DFT results

- CuAcSe2 (space group P21/c): HSE06 calculated electronic band gap 1.77 eV
- RbGeBr3 (space group P21/m): HSE06 calculated electronic band gap 3.95 eV [observed: RbGeBr3 (perovskite): band gap 2.74 eV]
- Cu16Hf8Si16H (space group Cm), non-spin-polarized: r²SCAN calculated electronic band gap 0.00 eV
- beta-HgCu2I4 (space group I-42m): HSE06 calculated electronic band gap 1.78 eV [observed: HgCu2I4 (I-42m): band gap 1.96 eV (film, optical measurement)]